Computed values

According to r2SCAN+rVV10, KMgBi [P4/nmm] has a highest phonon frequency of 261 cm-1, a highest longitudinal phonon frequency at gamma of 256 cm-1, a mean phonon frequency of 124 cm-1, a Debye temperature of the mean phonon frequency of 238 K, a widest phonon gap of 43 cm-1 and a zero point energy of 23.1 meV/atom. Experiment gives it a Debye temperature of 212 K (single crystal, calorimetric, T^3 term of heat capacity).